First-principles data

tetragonal CFN in I4mm, P = 4 GPa by HSE06+D3 -> calculated energy band gap 7.66 eV
chalcopyrite silver gallium telluride by AM05 -> calculated energy band gap 0.29 eV; vs measured: band gap = 1.32 eV
rhombohedral GaCdSbS in R3m by CAM-B3LYP -> calculated energy band gap 3.39 eV
ZnWN2 in P63mc by mBEEF -> calculated energy band gap 0.00 eV
1T-chromium ditelluride, at the lattice parameters of NbTe2 by r²SCAN+rVV10 -> calculated energy band gap 0.00 eV
rhombohedral Zr2SrBaO6 in R3m by HSE -> calculated energy band gap 4.88 eV
cubic RhCoMo4 in F-43m by MS-B86bl -> calculated energy band gap 0.00 eV
cubic Ni3CrS4 in P-43m by r²SCAN -> calculated energy band gap 0.00 eV
rock-salt YN in Fm-3m, -0.8% biaxial strain in the (110) plane by HSE -> calculated energy band gap 1.04 eV; vs measured: unstrained YN (Fm-3m): band gap = 1.5 eV
triclinic AlGa3P2SbAs in P1 by HSE -> calculated energy band gap 1.04 eV
cubic KTO, biaxially strained by -1% in the (110) plane by HSEsol -> calculated energy band gap 3.41 eV; vs measured: unstrained KTaO3 (Pm-3m): band gap = 3.5 eV (powder, diffuse reflectance)
AlGaN2 in P3m1, at 3 GPa by GGA-PBEsol -> calculated energy band gap 2.95 eV